{"formula": "rhenium selenide sulfide", "sg": "No. 187", "xc": "DFT (PBE)", "remark": "doubtful: it includes the strain energy of another functional's geometry", "energy of formation [eV per atom]": -0.2}
{"formula": "ZrSnSe4", "sg": "No. 10", "xc": "SCAN", "remark": "doubtful: it includes the strain energy of another functional's geometry", "energy of formation [eV per atom]": -0.9}
{"formula": "HfSiC2", "sg": "No. 156", "case": "ordered P3m1 structure with 38% unlike-atom pairs", "xc": "DFT (PBEsol)", "remark": "doubtful: it includes the strain energy of another functional's geometry", "energy relative to the P3m1 order with 25% unlike pairs [meV/atom]": 24.12}
{"formula": "L10 AuAg", "case": "+1.5% axial strain in the [100] direction", "xc": "DFT (PBE)", "lowest optical phonon at the zone centre (negative if imaginary) [cm⁻¹]": 90.73}
{"formula": "beta-GaS", "sg": "P63/mmc", "xc": "PET-MAD-S 1.6 (machine-learned potential)", "remark": "doubtful: it includes the strain energy of another functional's geometry", "energy of formation [eV per atom]": -0.8, "measured": "formation enthalpy = -1.02 eV/atom"}
{"formula": "Ti3Co2Al2", "sg": "No. 12", "case": "+0.75% isotropic strain within the (001) plane", "xc": "MACE-MPA-0 (machine-learned potential)", "energy relative to the unstrained cell [meV/atom]": 0.876, "mean in-plane stress, positive in tension [GPa]": 1.302}
{"formula": "Al2NP", "sg": "No. 187", "xc": "r²SCAN+rVV10", "hole mass (harmonic mean over directions) [m_e]": 1.306}
{"formula": "In3Ga5Se6S2", "sg": "No. 156", "xc": "rev-vdW-DF2", "hole mass (harmonic mean over directions) [m_e]": 0.202}
{"formula": "PdAg3Sn4", "sg": "No. 10", "xc": "DFT (PBEsol)", "energy of formation [eV per atom]": -0.1}
{"formula": "Zr3SiO8", "sg": "No. 166", "xc": "DFT (PBEsol)", "density [g/cm³]": 5.870, "mean distance to the nearest neighbour [Å]": 2.045, "lattice constant a [Å]": 3.565, "lattice constant c [Å]": 33.14, "mean distance from the Si site to its 8 nearest neighbours [Å]": 2.022}
{"formula": "Heusler Co2FeGe", "sg": "No. 225", "xc": "DFT-LDA", "net moment [μB per atom]": 1.4, "measured": "saturation moment per atom = 1.427 μB (polycrystal, 1.8 K, VSM)"}
{"formula": "germanium carbide", "sg": "No. 156", "case": "-4.5% isotropic strain within the (0001) plane", "xc": "DFT (PBEsol)", "remark": "without LO-TO splitting", "top optical phonon [cm⁻¹]": 814}